formula & symmetry & system & lab value & functional & result \\
\hline
orthorhombic N3ScTi2 & Immm & - & - & isotropic Eliashberg theory in r2SCAN & isotropic Eliashberg Tc 4.3 K \\
hexagonal BaIn5 & P6/mmm & - & - & isotropic Eliashberg theory in PBEsol & isotropic Eliashberg Tc 3.6 K \\
Sc6Sb5Se & C2/m & - & - & isotropic Eliashberg theory in r2SCAN & isotropic Eliashberg Tc 0.0 K \\
tetragonal AsSeZr & P4/nmm & spin-orbit: if heavy & - & isotropic Eliashberg theory in r2SCAN & isotropic Eliashberg Tc 1.7 K \\
trigonal Br3La4P2 & P-3m1 & - & - & isotropic Eliashberg theory in r2SCAN & isotropic Eliashberg Tc 0.2 K \\
orthorhombic MgN5Ti4 & Immm & - & - & isotropic Eliashberg theory in PBEsol & isotropic Eliashberg Tc 5.8 K \\
orthorhombic RhScSi2 & Pnma & - & - & isotropic Eliashberg theory in r2SCAN & isotropic Eliashberg Tc 0.0 K \\
hexagonal AlN2Zr3 & P63/mmc & - & - & isotropic Eliashberg theory in r2SCAN & isotropic Eliashberg Tc 1.4 K \\
MgZr3N & Pm-3m & - & - & isotropic Eliashberg theory in r2SCAN & isotropic Eliashberg Tc 0.2 K \\
YNiIn2 & Cmcm & - & - & isotropic Eliashberg theory in r2SCAN & isotropic Eliashberg Tc 0.0 K \\
tetragonal B2La3N3Ni2 & I4/mmm & - & superconducting temperature 12 K (the lower end of 12–13 K) & isotropic Eliashberg theory in PBEsol & isotropic Eliashberg Tc 1.0 K \\
monoclinic C2NZr6 & C2/m & spin-orbit: if heavy & - & isotropic Eliashberg theory in r2SCAN & isotropic Eliashberg Tc 3.4 K \\
hexagonal BeCu4Nd & P-6m2 & - & - & isotropic Eliashberg theory in PBEsol & isotropic Eliashberg Tc 1.6 K \\
hexagonal MoRu3 & P63/mmc & - & - & isotropic Eliashberg theory in PBEsol & isotropic Eliashberg Tc 4.9 K \\
trigonal ClI2La4Pb2 & P-3m1 & - & - & isotropic Eliashberg theory in r2SCAN & isotropic Eliashberg Tc 0.0 K \\
orthorhombic AsNi6Si & Cmcm & - & - & isotropic Eliashberg theory in r2SCAN & isotropic Eliashberg Tc 0.0 K \\
orthorhombic RhSiY2 & Amm2 & - & - & isotropic Eliashberg theory in PBEsol & isotropic Eliashberg Tc 0.9 K \\
rhombohedral Al2Mo3Nb3 & R32 & - & - & isotropic Eliashberg theory in r2SCAN & isotropic Eliashberg Tc 11.1 K \\
orthorhombic Cu4Sc3Si4 & Immm & - & - & isotropic Eliashberg theory in r2SCAN & isotropic Eliashberg Tc 0.0 K \\
tetragonal Mo5Ta6Ti & P4/mmm & spin-orbit: if heavy & - & Eliashberg theory (on r2SCAN's linear response, with PBEsol's spin-orbit correction) & isotropic Eliashberg Tc 4.9 K; anisotropic Eliashberg Tc (r2SCAN, with any spin-orbit correction) 5.3 K; λe-ph 0.77; α²F-weighted log-average phonon energy from r2SCAN, including any correction for SOC 13.3 meV; γ (r2SCAN, with SOC correction if any) 52.97 mJ/(mol K²); clean-limit London penetration depth (r2SCAN, with any spin-orbit correction) 45 nm \\
orthorhombic C2NiY & Amm2 & - & - & isotropic Eliashberg theory in r2SCAN & isotropic Eliashberg Tc 2.1 K \\
trigonal C3Nb2Zr & P-3m1 & - & - & isotropic Eliashberg theory in r2SCAN & isotropic Eliashberg Tc 8.4 K \\
orthorhombic B7RuSc3 & Cmcm & - & - & isotropic Eliashberg theory in r2SCAN & isotropic Eliashberg Tc 0.0 K \\
D022 Al3Nb & - & - & Al3Nb (tI8 (Al3Ti type), I4/mmm): superconducting temperature 0.64 K & isotropic Eliashberg theory in PBEsol & isotropic Eliashberg Tc 0.0 K \\